{"formula": "LuAlB4", "sg": "Cmmm", "xc": "DFT (r2SCAN)", "formation enthalpy [eV per atom]": -0.54}
{"formula": "ThIrGe", "sg": "Amm2, #38", "xc": "DFT (r2SCAN)", "formation enthalpy [eV per atom]": -0.95}
{"formula": "LiNi₃O₆", "sg": "R3, #146", "xc": "r²SCAN+U", "formation enthalpy [eV per atom]": -1.00}
{"formula": "Ho₅O₅Br₃Cl₂", "sg": "P4/n, #85", "xc": "DFT (r2SCAN)", "formation enthalpy [eV per atom]": -3.34}
{"formula": "NH₄PF₄", "sg": "C2/m, #12", "xc": "r²SCAN+D4", "formation enthalpy [eV per atom]": -1.56}
{"formula": "Pb₂Bi₂Te₅", "sg": "P3̄m1, #164", "xc": "r²SCAN+rVV10", "formation enthalpy [eV per atom]": -0.36, "measured": "formation enthalpy = -225 kJ/mol"}
{"formula": "ZnNiF4", "sg": "Cmmm", "xc": "r²SCAN+U", "formation enthalpy [eV per atom]": -2.46}
{"formula": "Mn₃Fe₈AlS₁₆", "sg": "P4̄m2, #115", "xc": "DFT (r2SCAN)", "formation enthalpy [eV per atom]": -0.67}
{"formula": "He₂FeSiF₆", "sg": "I4/mmm, #139", "xc": "r²SCAN+U", "formation enthalpy [eV per atom]": -2.46}
{"formula": "Li₂Ni₃Co₂O₈", "sg": "P1̄, #2", "xc": "DFT (r2SCAN)", "formation enthalpy [eV per atom]": -1.40}
{"formula": "zircon-type lutetium orthovanadate", "xc": "DFT (r2SCAN)", "formation enthalpy [eV per atom]": -3.25}
{"formula": "HgMn₇O₁₂", "sg": "Im3̄, #204", "xc": "DFT (r2SCAN)", "formation enthalpy [eV per atom]": -1.87}
{"formula": "HfNbRu2", "sg": "Fm-3m", "xc": "DFT-PBE", "formation enthalpy [eV per atom]": -0.46}
{"formula": "K2NaScCl6", "sg": "Fm-3m", "xc": "r²SCAN+rVV10", "formation enthalpy [eV per atom]": -2.37}
{"formula": "KRhF₇", "sg": "R3, #146", "xc": "DFT (r2SCAN)", "formation enthalpy [eV per atom]": -1.77}
{"formula": "Nb₂P₅", "sg": "C2/m, #12", "xc": "DFT (r2SCAN)", "formation enthalpy [eV per atom]": -0.65}
{"formula": "GdCuZn", "sg": "Imm2, #44", "xc": "DFT-PBE", "formation enthalpy [eV per atom]": -0.32}
{"formula": "ScFeAs", "sg": "Pnma, #62", "xc": "DFT (r2SCAN)", "formation enthalpy [eV per atom]": -0.88}
{"formula": "Cs₂KInSb₂", "sg": "Ibam, #72", "xc": "DFT-PBE", "formation enthalpy [eV per atom]": -0.47}
{"formula": "As₄Te₃", "sg": "R3̄m, #166", "xc": "r²SCAN+rVV10", "formation enthalpy [eV per atom]": 0.11}
{"formula": "LaNiAl4", "sg": "Cmcm", "xc": "DFT-PBE", "formation enthalpy [eV per atom]": -0.54}
{"formula": "double perovskite Ca₂CrSbO₆", "xc": "DFT-PBE", "formation enthalpy [eV per atom]": -2.25}
{"formula": "RbYSe₂", "sg": "R3̄m, #166", "xc": "HSEsol", "formation enthalpy [eV per atom]": -1.98}
{"formula": "C15 ZrCo₂", "case": "ISPIN = 1", "xc": "DFT-PBE", "formation enthalpy [eV per atom]": -0.33, "measured": "ZrCo2 (Fd-3m): formation enthalpy = -107 kJ/mol, or -0.371 eV/atom (298 K, direct synthesis calorimetry)"}